First-principles data

hexagonal K₃Se₂ (space group P-6, hexagonal) by HSE06 => computed band gap 1.72 eV
Ag3SbTe3 (space group R3c) by HSE06 => computed band gap 1.00 eV
orthorhombic TlSbO₃ (space group Pbcm, orthorhombic) by HSE06 => computed band gap 2.26 eV
orthorhombic Cs₄Cu₂Cd₅Se₈ (space group I222, orthorhombic) by r2SCAN+rVV10 => computed band gap 1.04 eV
trigonal EuMg₂FeH₈ (space group P-3m1, trigonal) by HSE06 => computed band gap 1.63 eV
hexagonal KNaSn₂Bi₂ (space group P6₃mc, hexagonal) by r2SCAN => computed band gap 0.00 eV
rhombohedral AgAuF₆ (space group R-3m, rhombohedral) by HSE06 => computed band gap 2.54 eV
orthorhombic MnZn₂As₂ (space group Pmmn, orthorhombic) by HSE06 => computed band gap 1.01 eV
KSnP (space group P-6m2) by HSE06 => computed band gap 1.33 eV
hexagonal HfIrGa (space group P-62m, hexagonal) by PBE => computed band gap 0.00 eV
monoclinic LaSeS (space group P2₁/c, monoclinic) by r2SCAN => computed band gap 0.11 eV
orthorhombic CdCrO₃ (space group Pnma, orthorhombic) by r2SCAN+U => computed band gap 0.52 eV
rhombohedral KNbO3 (space group R3m) by HSE06 => computed band gap 3.67 eV
tetragonal BaPd₂P₂ (space group I4/mmm, tetragonal) by r2SCAN => computed band gap 0.00 eV
Rb6TaNbSe8 (space group F-43m) by HSE06 => computed band gap 3.44 eV
Ti(PO4)Cl (space group P4/nmm) by HSE06 => computed band gap 4.25 eV
RbAu (space group Pnma), start: r²SCAN by GW (G₀W₀@r2SCAN) => computed band gap 1.31 eV
rhombohedral Ba₄Mn₃NbO₁₂ (space group R-3m, rhombohedral) by r2SCAN => computed band gap 0.10 eV
tetragonal gamma-lithium aluminium oxide by HSE06 => computed band gap 6.54 eV
trigonal Ba₃Hf₂SnO₉ (space group P-3m1, trigonal) by r2SCANh => computed band gap 5.82 eV
orthorhombic LaBiO₂Te (space group Cmcm, orthorhombic) by DD-RSH-CAM with spin-orbit coupling => computed band gap 1.54 eV
monoclinic Yb₂GeS₄ (space group P2₁/m, monoclinic) by HSE06 => computed band gap 1.82 eV
monoclinic Ta₂V₂CrOs₃ (space group Pm, monoclinic), spin-unpolarized by r2SCAN => computed band gap 0.00 eV
orthorhombic Ba₄CdZnP₄ (space group I222, orthorhombic) by DD-RSH-CAM with spin-orbit coupling => computed band gap 1.41 eV
monoclinic Li₅SrBeN₃ (space group C2/m, monoclinic) by HSE06 => computed band gap 1.88 eV
cubic ZnCr₂O₄ (zinc chromite) (space group Fd-3m, cubic) by r2SCAN+U => computed band gap 3.09 eV
CsHgBrCl2 (space group P4/mmm) by HSE06 => computed band gap 0.00 eV
rhombohedral Lu₂SeF₄ (space group R-3m, rhombohedral) by r2SCANh => computed band gap 4.66 eV
OsBi2Sb2Br2 (space group I4/m) by PBE => computed band gap 0.81 eV
triazine-based graphitic tricarbon tetranitride (space group P-6m2, hexagonal) by HSE06 => computed band gap 2.97 eV
monoclinic MnBr₂ (manganous bromide) (space group Cm, monoclinic) by r2SCAN+rVV10 => computed band gap 2.55 eV; vs measured: MnBr2 (P-3m1): band gap 5.1 eV (film, 2 layers, 1.7 K, scanning tunnelling spectroscopy)
Be2(BO3)(HF2) (space group R32) by HSE06 => computed band gap 7.99 eV